Calculated properties

In$_2$Al$_2$P$_3$Sb [R3m, rhombohedral], -1% biaxial strain in the (11-20) plane | PET-OMat-S (machine-learned potential) | lowest optical phonon at the zone centre (negative if imaginary) 39.15 cm⁻¹
RbGaPH [P3m1] | LDA | volume 20 Å³ per atom
Sc$_2$Ni$_2$Sn [Immm, orthorhombic] | vdW-DF2 | volume 18 Å³ per atom [experimental value: Sc2Ni2Sn (P4/mbm): volume = 17.00 Å³/atom (diffraction)]
Li$_2$Al$_2$SeTe$_3$ [P3m1, trigonal] | r2SCAN+rVV10 | energy of formation -0.2 eV per atom
ZnAl$_6$SiN$_8$ [P$\bar{4}$2m, tetragonal] | HSE06 | theoretical band gap 3.8 eV
alpha-KrF2 [I4/mmm], at 4 GPa | HSE06+D3 | change in volume -19.79 %
MgS [F-43m] | HSE06 | highest zone-centre vibration of the computed cell 345.5 cm⁻¹
RuAu [Fddd, orthorhombic] | HSE06 | density of states within about 0.4 eV of the Fermi level 0.740 states/eV per atom | highest zone-centre vibration of the computed cell 214.2 cm⁻¹
Sn$_4$Pb [I4/m, tetragonal] | r2SCAN (remark: without LO-TO splitting) | top optical phonon 70 cm⁻¹
Cu3RhAl4 [Cmmm] | BEEF-vdW | density of states within about 0.2 eV of the Fermi level 0.213 states/eV per atom
Mg$_2$HfIn [P4/mmm, tetragonal] | SOGGA11 | volume 23 Å³ per atom
MgZrRu$_4$ [F$\bar{4}$3m, cubic], +1% biaxial strain in the (001) plane | HSE06 | density of states within about 0.2 eV of the Fermi level 0.626 states/eV per atom | energy relative to the unstrained cell 1.104 meV/atom | mean in-plane stress, positive in tension 1.274 GPa
AuLuTe₂ [R3̄m], using the ScAuTe₂ cell parameters | HSE06 | theoretical smallest direct gap 1.838 eV
Sn$_2$AsSe [R$\bar{3}$m, rhombohedral] | optB86b-vdW | density of states within about 0.2 eV of the Fermi level 0.576 states/eV per atom | mean Fermi velocity 6.622 10⁵ m/s
WPt$_3$In$_2$ [P4/mmm, tetragonal], on the lattice of WNi3In2 | AM05 | density of states within about 0.2 eV of the Fermi level 0.528 states/eV per atom
W$_7$Ge [Pm$\bar{3}$, cubic] | r2SCAN+SOC | energy of formation 0.2 eV per atom